SCAN gives rhombohedral Bi2LaO6Ru (R3, no. 146) a net spin moment of 0.10 μ_B/atom. GGA-PBE gives trigonal F3LiNa2 (P-3m1, no. 164) (biaxially strained by +2% in the (0001) plane) an a-axis length of 3.234 Å, a c of 7.754 Å, a mass density of 2.598 g cm⁻³, a nearest-neighbor distance averaged over all atoms of 2.249 Å, a shortest F–X distance (X in the first shell) of 2.178 Å and a distance from fluorine to the furthest atom in its first coordination sphere of 2.321 Å. LAK predicts that hexagonal Al3CeNiPd (P63/mmc, no. 194) has a computed energy gap of 0.00 eV. r²SCAN gives hexagonal Co4NbW (P-6m2, no. 187) ([0001]–[1-100] shear strain: +2.4%) a DOS near E_F (about ±0.4 eV) of 1.407 states/eV per atom, a ΔE vs. the undeformed cell of 2.063 meV/atom and a shear stress of 2.281 GPa. GGA-PBE gives orthorhombic NbO4Si (Cmmm, no. 65) a DOS near E_F (about ±0.2 eV) of 0.209 states/eV per atom, a Hill-averaged shear modulus G_H of 156.5 GPa and an isotropic Young's modulus in the Voigt–Reuss–Hill (VRH) scheme of 391.1 GPa. HSE06@PBE gives SnSiO4 (C2) (+1.5% biaxial strain in the (100) plane) a computed direct gap E_g,dir of 4.625 eV. PET-MAD-S 1.6 (machine-learned potential) gives Na2KS3 (Amm2) a Hill-averaged shear modulus G_H of 10.84 GPa and an isotropic Young's modulus in the Voigt–Reuss–Hill (VRH) scheme of 28.39 GPa. RPBE gives cubic perovskite barium zirconate (-1% axial strain in the [111] direction) a computed direct gap E_g,dir of 3.309 eV. Measurements on unstrained BaZrO3 (cubic perovskite, Pm-3m) find a smallest direct gap of 5.3 eV (Gamma-Gamma). GGA-PBEsol predicts that B2 cobalt aluminide (Pm-3m, no. 221) has an atomic volume of 11.2 A^3/atom. GGA-PBEsol gives KLaRu2O6 (P4/mmm) (+1.2% shear strain between [110] and [001]) (remark: doubtful) a largest local magnetic moment (spin contribution) of 0.188 μB. GGA-PBE gives hexagonal B4Co6Li (P-6m2, no. 187) (keeping the LiCo6P4 lattice) a nearest-neighbor distance averaged over all atoms of 2.205 Å and a B-site bond distance averaged over the first neighbor shell of 2.153 Å. PBE0@PBE gives trigonal Bi2Mg2Sr (P-3m1, no. 164) (+2.4% axial strain in the [11-20] direction) a computed direct gap E_g,dir of 1.603 eV. r²SCAN gives a nanosheet of BiGaSeTe2 (keeping the BiSbSeTe2 lattice) an ionization potential of 5.71 eV. CHGNet 0.3.0 (machine-learned potential) gives titanium dioxide (anatase) an atomic volume of 11.7 A^3/atom. As measured, it has a volume of 11.37 Å³/atom (298 K, diffraction). HSE06@PBE gives rhombohedral Au3S3Sb (R3c, no. 161) a computed energy gap of 1.42 eV. PET-OMat-S (machine-learned potential) predicts that trigonal Hg2STe (P3m1, no. 156) has an atomic volume of 31.9 A^3/atom. SevenNet-0 (machine-learned potential) predicts that SrHfNi2Sb2 (R3m) (-2% uniaxial strain along [1-100]) has an atomic volume of 22.9 A^3/atom. MACE-MPA-0 (machine-learned potential) gives cubic InN4V3 (Pm-3m, no. 221) (remark: not the ground state) a Hill-averaged shear modulus G_H of 63.07 GPa, an isotropic Young's modulus in the Voigt–Reuss–Hill (VRH) scheme of 172.8 GPa, an elastic constant C11 of 310.6 GPa, an elastic constant C12 of 176.7 GPa, an elastic constant C44 of 60.58 GPa and a Hill-averaged Poisson ratio of 0.370. revPBE gives orthorhombic Al2F8KTl (Cmmm, no. 65) (biaxially strained by +1% in the (001) plane) a conduction-band effective mass of 0.78 m_e. SCAN gives PdNi5Al6 (C2/m) (+1.5% biaxial strain in the (010) plane) a DOS near E_F (about ±0.4 eV) of 0.400 states/eV per atom. GGA-PBEsol gives orthorhombic Al2LuO6Sc (Imm2, no. 44) a formation energy from the elements of -3.34 eV atom⁻¹. MACE-MPA-0 (machine-learned potential) gives A7 antimony (+2% (0001) biaxial strain, out-of-plane dimension fixed) (remark: without LO-TO splitting) a highest Γ-point phonon frequency of 161 cm-1. In experiments on unstrained Sb (A7 (Sb-I), R-3m), the highest zone-centre phonon is 149.8 cm⁻¹ (300 K, Raman spectroscopy). r²SCAN predicts that LiBiTe2 (R-3m) has an atomic volume of 29.9 A^3/atom. MACE-MPA-0 (machine-learned potential) gives A-type Y2O3 (P-3m1) a bulk modulus B_0 of 143 GPa. When Y2O3 (Ia-3) is measured, the bulk modulus is 146 GPa (powder, equation of state).